Computed values

Ca4F6BrCl (space group Pm, #6); DFT-PBE (remark: doubtful); hole effective mass m_h* harmonically averaged over directions 1.481 mₑ
In3GaTe4 (space group I-42m); DFT-r2SCAN; a-axis length 8.572 angstrom; length of lattice vector c 7.013 angstrom
MnBi2Te4 (space group R-3m, #166), isolated sheet, 2-layer-thick film; TPSS; electron affinity χ 4.02 eV
ordered Ge0.875Si0.125 (space group R3, #146); DFT-PBE (remark: doubtful); N(E) within ~0.4 eV of E_F 0.188 states/eV per atom
Sn2Sb2Te5 (space group Cm, #8); PET-MAD-S 1.6 (machine-learned potential) (remark: without LO-TO splitting); highest-frequency Γ mode without LO–TO splitting 133 cm-1
NbWS2Se2, neutral antisite selenium on the sulfur sublattice (Se_S) (next to 1 Nb and 2 W) in a sheet, simulation box of 36 atoms; DFT-PBEsol; distance between the outermost atomic planes 3.401 angstrom; mean radial shift ⟨Δr⟩ of the defect's first neighbours (negative if inward) 0.018 angstrom; largest displacement of a host atom 0.062 angstrom
(11-20)-oriented InBNP surface (space group P3m1, #156), 10.1 Å thick layer; MACE-MPA-0 (machine-learned potential); surface energy γ 0.49 J/m^2
ScZnInO4 (space group R3m, #160); DFT-PBEsol; a-axis length 3.392 angstrom; length of lattice vector c 26.36 angstrom
BN (space group F-43m), C substituting for N, 1 in 27; DFT-PBEsol; substitutional energy 4.73 eV
PbF4 (space group I4/mmm, #139), isolated sheet, 1 ML; DFT (LDA); electron affinity χ 8.31 eV
rock-salt ScN (space group Fm-3m); DFT-r2SCAN; cell volume per atom 11.5 Å³/atom [expt.: volume = 11.39 Å³/atom (diffraction)]
ordered TaW0.5Mo0.5S4 (space group P1, #1), phosphorus substituting for sulfur (P_S) (site 2 of 8), 1 out of 16; DFT-PBE (remark: doubtful: it includes the strain energy of another functional's geometry); substitutional energy 2.08 eV
(1 1 0)-oriented zircon LuVO4 surface, 7.4 Å thick layer; DFT-PBEsol; mean nearest-neighbour distance 1.791 angstrom; distance between the top and bottom atomic planes of the slab 6.861 angstrom; shortest nearest-neighbor distance 1.703 angstrom
ordered BaZr0.5Ti0.5O3 (space group Fm-3m, #225); DFT-PBE (remark: doubtful: the cell and its end members may not have kept one structure); energy relative to the composition-weighted average of BaZrO3 and BaTiO3 in their Pm-3m forms -2.350 meV/atom
PtCuAl3 (space group P3m1, #156), iron substituting for platinum (Fe_Pt), +2% biaxial strain in the (0001) plane, 1/9 doping; DFT-PBE; a-axis length 4.325 angstrom; length of lattice vector c 5.013 angstrom; avg. dopant–NN distance (11 neighbors) 2.598 angstrom; ΔV/V (per-atom volumes) -0.455 %
Cs3Mg3BrCl8 (space group Cm, #8); SevenNet-0 (machine-learned potential); B_0 19 GPa